DFT results

Si2CO6 (space group I41/a) | r²SCAN+rVV10 | mean atomic volume 13.3 Å³ per atom
Cs5KAsI3 (space group P21/m) | r2SCAN | mean atomic volume 54.4 Å³ per atom
hexagonal Ti$_{3}$Mn$_{3}$GeSi$_{2}$ (space group #174) | r2SCAN | mean atomic volume 14.6 Å³ per atom
PrNiSb (space group F-43m) | r2SCAN | mean atomic volume 23.2 Å³ per atom
orthorhombic CsCuPoTe$_{3}$ (space group #19) | r²SCAN+rVV10 | mean atomic volume 35.2 Å³ per atom
rhombohedral magnesium metagermanate (space group #167) | r2SCAN | mean atomic volume 10.9 Å³ per atom [experiment: MgGeO3 (C2/c): volume 10.88 Å³/atom (293 K, diffraction)]
hexagonal nickel(II) telluride | r²SCAN+rVV10 | mean atomic volume 18.0 Å³ per atom [experiment: volume 18.45 Å³/atom (diffraction)]
orthorhombic WOSe (space group #25) | r²SCAN+rVV10 | mean atomic volume 16.4 Å³ per atom
NaSr3Nb6W3Te3O36 (space group P-3m1) | r2SCAN | mean atomic volume 13.8 Å³ per atom
rhombohedral Zr$_{3}$Ti$_{2}$Mn$_{3}$ (space group #160), NSP calculation | r2SCAN | mean atomic volume 16.6 Å³ per atom
monoclinic MgNb$_{2}$RuSe$_{6}$ (space group #12) | r²SCAN+rVV10 | mean atomic volume 21.4 Å³ per atom
monoclinic Co$_{2}$FeRuS$_{5}$ (space group #4) | r²SCAN+rVV10 | mean atomic volume 14.5 Å³ per atom
monoclinic PtAgC (space group #12) | r2SCAN | mean atomic volume 14.3 Å³ per atom
trigonal ScCoNi$_{3}$As$_{4}$ (space group #156) | r²SCAN+rVV10 | mean atomic volume 15.0 Å³ per atom
monoclinic CuAuSe (space group #11) | r²SCAN+rVV10 | mean atomic volume 18.7 Å³ per atom
trigonal LaZrO$_{2}$ (space group #143) | r2SCAN | mean atomic volume 16.9 Å³ per atom
CuMgAuO2 (space group P4/mmm) | r2SCAN | mean atomic volume 12.3 Å³ per atom
Al2RhSe5 (space group Pbam) | r²SCAN+rVV10 | mean atomic volume 22.9 Å³ per atom
Al2MoO5 (space group Pnnm) | r2SCAN | mean atomic volume 11.8 Å³ per atom
Y2Ti2Si3 (space group Cmcm) | r2SCAN | mean atomic volume 19.5 Å³ per atom
triclinic silicon monoselenide (space group #2) | r²SCAN+rVV10 | mean atomic volume 24.8 Å³ per atom
monoclinic Ag$_{2}$CdGeO$_{4}$ (space group #13) | r2SCAN | mean atomic volume 13.4 Å³ per atom
1T-Sc2CCl2 (space group P-3m1) | r2SCAN | mean atomic volume 18.7 Å³ per atom
hexagonal Al$_{2}$Mo$_{3}$N$_{6}$ (space group #182) | r2SCAN | mean atomic volume 9.6 Å³ per atom